Computed values

## Ag1 Au2 Ni1 Pd2 in P3m1
LDA results
density of states within about 0.2 eV of the Fermi energy: 1.069 states/eV per atom
maximum local spin moment: 0.230 Bohr magnetons

## Nb2WMoSe8 in Pmm2, +0.75% uniaxial strain along [100]
r2SCAN+D3(BJ) results
maximum first-shell bond length around niobium: 2.582 Å
average lateral strain: -0.147 %

## ZnAs2F12 in P-1, at 6 GPa
r2SCAN+D3(BJ) results
remark: doubtful
direction-averaged hole mass m_h (harmonic mean): 3.560 m_0

## O8 S1 Se1 Te2 in Cm, -1.6% uniaxial strain along [100]
r2SCAN results
mean atomic volume: 15.0 A^3/atom

## Cu7 Hg3 in C2/m, +3% uniaxial strain along [001]
SOGGA11 results
theoretical energy gap: 0.00 eV

## Si5 Zn1 in Cmmm
vdW-DF3-opt1 results
density of states within about 0.2 eV of the Fermi energy: 0.404 states/eV per atom

## O1 Pb1 Sc3 in Pm-3m
r2SCAN results
volumetric mass density: 6.687 g/cc
mean nearest-neighbour (NN) spacing: 2.417 Å
lattice parameter along the a axis: 4.463 Å
mean distance d_avg of the 12 nearest atoms from the Pb site: 3.156 Å

## ordered Zr0.5Ti0.5O2 in P-421m, +1% uniaxial strain along [001]
PBEsol results
remark: without LO-TO splitting
highest Γ-point phonon frequency: 782 cm⁻¹
measured: unstrained Zr0.5Ti0.5O2 (zirconium titanate, Zr/Ti disordered, Pbcn): highest zone-centre phonon = 790 cm⁻¹ (powder, Raman spectroscopy)

## Mg2CuInS4 in I-42m
MACE-MPA-0 (machine-learned potential) results
elastic constant C44: 31.26 GPa
VRH Poisson's ratio: 0.333
longitudinal sound speed in the polycrystalline material: 5.202 km/s
transverse wave speed c_T in a polycrystalline solid: 2.601 km/s
Debye temperature from elastic wave velocities: 307.4 K

## Hf2InN in R-3m, +2% uniaxial strain along [11-20], other dimensions held
PET-OMat-S (machine-learned potential) results
strain energy E_s: 4.862 meV atom⁻¹
longitudinal stress in uniaxial tension (+) or compression (−): 4.508 GPa

## Mn1 Ni2 V1 in I4/mmm
PBEsol results
remark: doubtful
density of states within about 0.2 eV of the Fermi energy: 0.759 states/eV per atom
mean Fermi velocity ⟨v_F⟩: 2.803 10⁵ m/s
spin polarization around the Fermi energy: -0.79 %
Hill-averaged shear modulus G_H: 113.6 GPa
Young's modulus (Voigt–Reuss–Hill average): 289.5 GPa
elastic constant C11: 282.2 GPa

## Hf1 Mo3 S6 Te2 in P3m1
LDA results
density of states within about 0.4 eV of the Fermi energy: 0.175 states/eV per atom